compound & space group & case & method & remark & result & experiment \\
\hline
Br3Cl3Ir2 & Pm, No. 6 & S_Cl (site 6 of 6), 1 in 12 & PBE+D3(BJ) & - & cell length a 6.198 angstrom; unit-cell edge length b 6.328 angstrom; c-axis lattice parameter 10.71 angstrom; mean dopant-site bond length (CN = 2) 2.249 angstrom; change in cell volume per atom -0.373 % & - \\
pyrargyrite Ag3SbS3 & R3c & N substituting for S, 1 in 12 & DFT-PBEsol & - & cell length a 10.46 angstrom; c-axis lattice parameter 9.055 angstrom; mean dopant-site bond length (CN = 4) 2.103 angstrom; change in cell volume per atom -3.192 % & - \\
SnGeBi$_{4}$Se$_{8}$ & Cm & - & PET-OMAD-S+D3(BJ) (machine-learned potential) & - & cell volume per atom 25.8 Å³/atom & - \\
GaIn$_{2}$LuO$_{6}$ & R3 & neutral interstitial lutetium, 40-atom simulation cell & DFT-PBE & - & greatest distance moved by any host atom 0.718 angstrom & - \\
Ru2CoPtAl4 (110) & P4/mmm & 10.5 Å film & DFT-r2SCAN & - & work function 4.85 eV & - \\
tausonite (TiSrO$_{3}$) & - & iron-for-titanium substitution, 1 in every 8 substituted & mBJ & doubtful & calculated largest energy gap near the Fermi level 0.936 eV & undoped TiSrO3 (Pm-3m): band gap = 3.2 eV (powder, photoelectrochemical photocurrent spectrum) \\
AlN & Fm-3m & (110) surface, 10.0 Å film & LAK & - & VBM depth below vacuum 4.69 eV & AlN (P63mc): ionisation energy = 9.5 eV (air-exposed epitaxial film, unchanged after sputter and anneal, synchrotron ARUPS) \\
SnPbO$_{2}$(11$\bar{2}$0) surface & R3m & film thickness 7.6 Å & HSE06@PBE & - & VBM depth below vacuum 5.16 eV & - \\
TiZn$_{2}$O$_{4}$ & P4$_{3}$22 & gold-for-zinc substitution (6-fold site), 1 in every 8 substituted & LDA+U & doubtful: the k-mesh, or the interpolation on it, may be too coarse & net spin magnetisation per cell 0.110 μ_B; highest spin moment of any atom 0.053 μ_B & - \\
HgMgSeTe(11$\bar{2}$0) surface & R3m & film thickness 11.1 Å & DFT-r2SCAN & - & E$_{vac}$ − E$_{CBM}$ 4.26 eV & - \\
ordered Mg$_{0.5}$Zn$_{0.5}$O & R3m & - & DFT (LDA) & - & ΔH$_{f}$ -2.34 eV atom⁻¹ & - \\
Pd$_{6}$HfTh & P6$_{3}$/mmc & - & rSCAN & - & calculated electronic band gap 0.00 eV & - \\
ZnS & R3m & bromine-for-sulfur substitution, 1-in-16 doping, with -1% equibiaxial strain parallel to (111) & MACE-MPA-0 (machine-learned potential) & - & substitution energy 0.48 eV & - \\
GaAl$_{5}$In$_{2}$N$_{2}$As$_{6}$ & Cm & - & DFT-PBE & - & cell volume per atom 21.2 Å³/atom & - \\
Ti & - & (10-10) film, about 10 Å thick & DFT-PBEsol & - & density of states N(E) averaged over approximately E$_{F}$ ± 0.2 eV 1.621 states/eV per atom & - \\
CdHgS2 & P-4m2 & Au substituting for Cd, 1 in 8 & DFT-r2SCAN & - & cell length a 4.172 angstrom; c-axis lattice parameter 5.875 angstrom; mean dopant-site bond length (CN = 4) 2.468 angstrom; change in cell volume per atom -0.897 % & - \\